Simulation summary

crystal; space group; case; expt.; method; mean atomic volume [Å3/atom]
Mo2ZrHfC4; C2/m; (001) in-plane biaxial strain of -0.8%; -; PBEsol; 11.1
V2MgO4; Imma; -; V2MgO4 (Fd-3m): volume 10.66 Å³/atom (diffraction); SevenNet-l3i5 (machine-learned potential); 11.2